crystal, symmetry, system, method, result, observed
TiGeAs, I4mm, -, HSE06, "elastic modulus C13 55.36 GPa; elastic modulus C33 228.5 GPa; elastic modulus C44 136.2 GPa; νH 0.138; speed of sound (longitudinal, polycrystalline) 6.308 km s⁻¹; shear sound speed (polycrystalline) 4.088 km s⁻¹", -
luzonite-type InGa3P4, P-43m, -, HSE06, "calculated direct gap Eg,dir 2.060 eV", -
Sc₂TiInO, P4/mmm, on the lattice of Sc2TiAlO, GGA-PBEsol, magnetization M 0.0 μB/atom, -
Mo2Si, I4/mcm, -, r²SCAN, phonon contribution to the basal-plane electrical resistivity at room temperature 51.55 uOhm cm; c-axis resistivity due to electron-phonon scattering at room temperature 21.88 uOhm cm; EPC constant λ 0.684; electronic mean free path at room temperature 3.016 nm, -
4H hexagonal Ag, -, +1.2% uniaxial strain along [11-20], r²SCAN, volume 17 Å^3/atom, unstrained Ag (P63/mmc): volume 18.04 Å³/atom (diffraction)
NbAl, Fd3̄m, -, GGA-PBEsol, calculated VBM–CBM gap 0.0 eV, -
ZrNi₆P₄, P6̄m2, -, GGA-PBEsol, bulk elastic modulus 207 GPa, -
SiH3Br, Cmc21, at 4 GPa, r2SCAN+D3(BJ), lowest zone-center optical phonon frequency (negative if imaginary) 55.14 cm^-1, -
BaAgSO, Pmmm, -, LDA, density of states within about 0.4 eV of the Fermi energy 0.399 states/eV per atom; maximum phonon frequency at Γ (simulation cell) 430.0 cm^-1, -
Sn2S2SeTe, Pm, -, rVV10, volume 27 Å^3/atom, -
Cu₂SnS₃, Imm2, at 12 GPa, PET-OMAD-S (machine-learned potential), lowest zone-center optical phonon frequency (negative if imaginary) 32.45 cm^-1, -
Mo₂Co₃Cu, R3̄m, -, GGA-PBEsol, formation energy per atom 0.1 eV atom⁻¹, -
MoGeO₂, R3̄m, -2% uniaxial strain along [11-20], r²SCAN, c lattice constant 20.77 Å; density 7.151 g cm⁻³; nearest-neighbor distance averaged over all atoms 2.104 Å; shortest O nearest-neighbour distance 2.101 Å; first-shell O bond distance (max.) 2.112 Å; ⟨ε⊥⟩ 0.489 %, -
MgHg3S2Te2, R3m, -2% biaxial strain in the (0001) plane, PBEsol+D3(BJ), volume 28 Å^3/atom, -
HfZrRh₂Sb₂, R3m, -, PET-MAD-S 1.6+D3(BJ) (machine-learned potential), "elastic modulus C44 63.00 GPa; νH 0.305; speed of sound (longitudinal, polycrystalline) 4.852 km s⁻¹; shear sound speed (polycrystalline) 2.568 km s⁻¹; elastic-constant Debye temperature TD 313.2 K", -
Mg₃Sc₂Ru, P4/mmm, -, r2SCAN+SOC, volume 21 Å^3/atom, -